Computed values

At the DFT (PBEsol) level, ordered ZnSe₀.₁₂₅Te₀.₈₇₅ (P3m1) ((101̄0) plane strained biaxially by -2%) shows a mean atomic volume of 26.6 Å³ per atom.
At the r2SCAN+D3(BJ)-ATM level, O (P42/mnm) (at 1.5 GPa) shows a mean atomic volume of 14.8 Å³ per atom.
At the DFT (PBEsol) level, ordered Al₀.₅Ga₀.₅P (P4̄m2) (1/1 SL) shows a mean atomic volume of 20.3 Å³ per atom.
At the PET-MAD-S 1.6 (machine-learned potential) level, Ti3W (Pm-3n) shows a mean atomic volume of 16.7 Å³ per atom.
According to rev-vdW-DF2, MoVC₂ (P6₃/mmc) has a mean atomic volume of 9.9 Å³ per atom.
At the r2SCAN meta-GGA level, NbPt (P4/mmm) shows a mean atomic volume of 16.2 Å³ per atom.
According to HSE06 hybrid DFT, BaBi₂Al₂O₇ (R32) ((0001) plane strained biaxially by -1.5%) has a mean atomic volume of 17.5 Å³ per atom.
At the HSE12 level, HfNbCN (R3m) shows a mean atomic volume of 11.4 Å³ per atom.
According to HSE06 hybrid DFT, Cu₅Ge (C2/m) has a mean atomic volume of 12.5 Å³ per atom.
At the HSE06 hybrid DFT level, Ba₂Sr₂InGa₃Al₄ (I4mm) shows a mean atomic volume of 27.6 Å³ per atom.
At the rSCAN level, CdSnAsSb (R3m) (+4.5% [0001] uniaxial strain) shows a mean atomic volume of 32.7 Å³ per atom.
At the r2SCAN meta-GGA level, Rb₂TaSI₅ (I4mm) shows a mean atomic volume of 40.9 Å³ per atom.
At the DFT (PBEsol) level, kesterite-type Cu₂ZnGeS₄ shows a mean atomic volume of 18.2 Å³ per atom.
According to vdW-DF2, L12 TiIr₃ (Pm3̄m) (under an applied pressure of 10 GPa) has a mean atomic volume of 15.1 Å³ per atom. Experiment gives TiIr3 (Pm-3m) at ambient pressure a volume of 14.21 Å³/atom (diffraction).
At the DFT (PBEsol) level, Al4PAs2Sb (P-4m2) shows a mean atomic volume of 23.7 Å³ per atom.
At the r2SCAN meta-GGA level, K₂Ca₂SbAs (P4mm) shows a mean atomic volume of 36.3 Å³ per atom.